DFT results

r2SCAN0 run on AlN in R3m finished: theoretical Eg (direct) = 6.750 eV; vs experiment: AlN (F-43m): smallest direct gap 5.93 eV (film, spectroscopic ellipsometry)
HSE06 run on InAl3P2As2 in R3m, 6 GPa finished: theoretical Eg (direct) = 2.807 eV
HLE17 run on MgCdO2 in R3m finished: theoretical Eg (direct) = 1.864 eV
HSE06 run on Sc2InGaO6 in P-3m1, at 6 GPa finished: theoretical Eg (direct) = 4.021 eV
DD-RSH-CAM run on RbAlGeBr6 in P312 finished: theoretical Eg (direct) = 5.497 eV
r2SCAN+rVV10 run on CuGa5Te8 in P-42m finished: theoretical Eg (direct) = 0.630 eV
PBEsol run on LiTlI2 in Cmcm finished: theoretical Eg (direct) = 2.812 eV
SCAN+rVV10 run on InMoO4F in C2/m, uniaxially strained by -1.5% along [001] finished: theoretical Eg (direct) = 4.466 eV
PBEsol0 run on Ba3Hf2PbO9 in P-3m1 finished: theoretical Eg (direct) = 5.912 eV, Voigt–Reuss–Hill shear modulus = 97.81 GPa, Young's modulus E in the Hill approximation = 246.0 GPa, c11 = 296.6 GPa, c12 = 102.1 GPa, c13 = 108.9 GPa
revPBE0 run on InGaAl4P6 in P3m1 finished: theoretical Eg (direct) = 3.106 eV
PBEsol run on bismuth metasilicate in Cmc21, uniaxially strained by -2% along [100] finished: theoretical Eg (direct) = 2.616 eV
vdW-DF3-opt1 run on GaAl3N4 in R3m finished: theoretical Eg (direct) = 3.057 eV; vs experiment: Al0.75Ga0.25N (alloy, wurtzite, P63mc): band gap 5.25 eV (film, 300 K, deep-UV photoluminescence)
HISS+SOC run on Pb3Sn3S2Se4 in P-3m1 (remark: doubtful: the gap is so narrow that the bands may be crossed or inverted) finished: theoretical Eg (direct) = 0.121 eV
HSE06 run on tin disulfide in Fd-3m finished: theoretical Eg (direct) = 2.219 eV; vs experiment: SnS2 (P-3m1): smallest direct gap 2.88 eV (optical measurement)
CAM-B3LYP run on In3PAsSb in Cm finished: theoretical Eg (direct) = 2.583 eV
HSE06 run on K2PtS2 in Cmc21, 3 GPa finished: theoretical Eg (direct) = 2.979 eV
HSE06 run on Y2Ge2O7 in C2/m, -1% biaxial strain in the (001) plane finished: theoretical Eg (direct) = 6.009 eV, E_strain = 1.659 meV per atom, avg. in-plane stress (+ = tension) = -1.901 GPa
HSE06 run on LaYTa2O8 in P2, +2.4% biaxial strain in the (001) plane, other dimensions held finished: theoretical Eg (direct) = 5.781 eV
TPSSh run on TiAuGa in F-43m finished: theoretical Eg (direct) = 1.288 eV
HSE06 run on Sc2In2AlN5 in R3m, constrained to the Sc2Ga2AlN5 lattice finished: theoretical Eg (direct) = 3.840 eV
HSE06 run on K4SiCN4 in C2/m finished: theoretical Eg (direct) = 2.385 eV
PBE0 run on anatase hafnium oxide finished: theoretical Eg (direct) = 7.123 eV; vs experiment: HfO2 (phase not stated): smallest direct gap 5.9 eV
HSE06 run on Mg2Zn2S3Se in P3m1, -1% uniaxial strain along [11-20] finished: theoretical Eg (direct) = 2.917 eV, E_strain = 0.488 meV per atom, stress along the uniaxial loading direction (positive for tension) = -0.709 GPa
PBEsol run on Li2GaBSe4 in I-4 finished: theoretical Eg (direct) = 2.446 eV